{"compound": "Hf2Ga3", "space_group": "Cmcm", "observed": "Hf2Ga3 (Fdd2): volume = 17.53 Å³/atom (diffraction)", "method": "MS-PBEl", "atomic volume [Å^3/atom]": 17.7}